Task: estimate the r²SCAN result for CdGaInO4 in R3m (keeping the InGaZnO4 lattice).
Answer: lowest optical phonon at the zone centre (negative if imaginary) 50.52 cm⁻¹

Task: estimate the PBEsol result for Zr2Co2Sn in Cmmm.
Answer: volume 17 Å³/atom

Q: What does PET-OMat-S (machine-learned potential) give for Li3S4Ta in P-43m?
A: The shear modulus (Hill average) is 6.53 GPa, the Young's modulus (Hill average) is 16.44 GPa, the elastic constant C11 is 30.66 GPa, the elastic constant C12 is 1.74 GPa, the elastic constant C44 is 3.58 GPa and the Poisson's ratio (Hill average) is 0.259.

Task: estimate the PBEsol result for ZrTiZn4 in F-43m (+0.75% biaxial strain in the (001) plane) (remark: without LO-TO splitting).
Answer: top optical phonon 296 cm-1

Task: estimate the CAM-B3LYP result for CuBS2 in I-42d.
Answer: theoretical band gap 5.8 eV
Experiment gives it a band gap of 3.61 eV (powder, UV-Vis diffuse reflectance).

Q: What does PBEsol give for Nb2Ti3Zn in Cmmm?
A: The volume is 16 Å³/atom.

Q: What does HSE06 give for CsH4KRb2 in P4/mmm?
A: The mean electron mass is 0.52 m_e.

Task: estimate the PBEsol result for ordered CdAs1.5P0.5 in C2.
Answer: energy of formation 0.0 eV/atom

Task: estimate the rMS-RPBEl result for Ag2InBS4 in I-4 (+1% biaxial strain in the (001) plane).
Answer: theoretical band gap 1.3 eV

Q: What does MACE-MPA-0 (machine-learned potential) give for Ag2EuGaGe in I4mm?
A: The shear modulus (Hill average) is 24.03 GPa, the Young's modulus (Hill average) is 63.37 GPa, the elastic constant C11 is 87.39 GPa, the elastic constant C12 is 35.22 GPa, the elastic constant C13 is 49.22 GPa and the elastic constant C33 is 83.66 GPa.

Q: What does PBEsol give for ordered AlAs0.2Sb0.8 in Imm2?
A: The energy of formation is -0.2 eV/atom.

Task: estimate the HISS result for OSc2Ti in Cmmm.
Answer: density of states within about 0.2 eV of the Fermi level 0.475 states/eV per atom and mean Fermi velocity 4.174 10⁵ m/s

Q: What does PET-OMat-S (machine-learned potential) give for Ag3Li2NaSb2 in P3m1?
A: The highest zone-centre vibration of the computed cell is 333.7 cm⁻¹.

Q: What does HSE06 give for Ag2MgSc3 in P4/mmm?
A: The energy of formation is -0.2 eV/atom.

Task: estimate the PET-OMat-S (machine-learned potential) result for NiZn2 in P-3m1.
Answer: volume 13 Å³/atom

Task: estimate the HSE06 result for nickel monoxide in R-3m (-2% [1-100] uniaxial strain).
Answer: net moment 0.0 μB/atom

Task: estimate the HSE06 result for Co4Ga6NiPt in I4/mmm (at a pressure of 10 GPa).
Answer: volume 12 Å³/atom

Q: What does r²SCAN give for BaIrNiGa in R3m?
A: The density of states within about 0.2 eV of the Fermi level is 0.739 states/eV per atom, the mean Fermi velocity is 2.431 10⁵ m/s, the Drude plasma energy (mean over directions) is 2.134 eV, the Drude plasma energy (in the basal plane) is 2.519 eV, the Drude plasma energy (along c) is 0.982 eV and the resistivity times mean free path, ρλ (mean over directions) is 35.52 10⁻¹⁶ Ω m².

Task: estimate the HSE06 result for AlAs4GaIn2 in R3m.
Answer: volume 26 Å³/atom

Q: What does AM05+SOC give for LaSi6Sr2 in P6/mmm (remark: doubtful: it includes the strain energy of another functional's geometry)?
A: The energy of formation is -0.5 eV/atom.

Q: What does r2SCAN+D3(BJ)+SOC give for Ba3HfTi2P6 in C2/m?
A: The volume is 23 Å³/atom.

Q: What does MACE-MPA-0 (machine-learned potential) give for V2Nb2MoWP6 in R3?
A: The volume is 14 Å³/atom.

Q: What does WC give for Ca2O5Sc2 in C2/m (remark: doubtful)?
A: The hole mass (harmonic mean over directions) is 1.418 m_e.

Q: What does PBEsol give for CdHgSe2Te2Zn2 in P2?
A: The volume is 28 Å³/atom.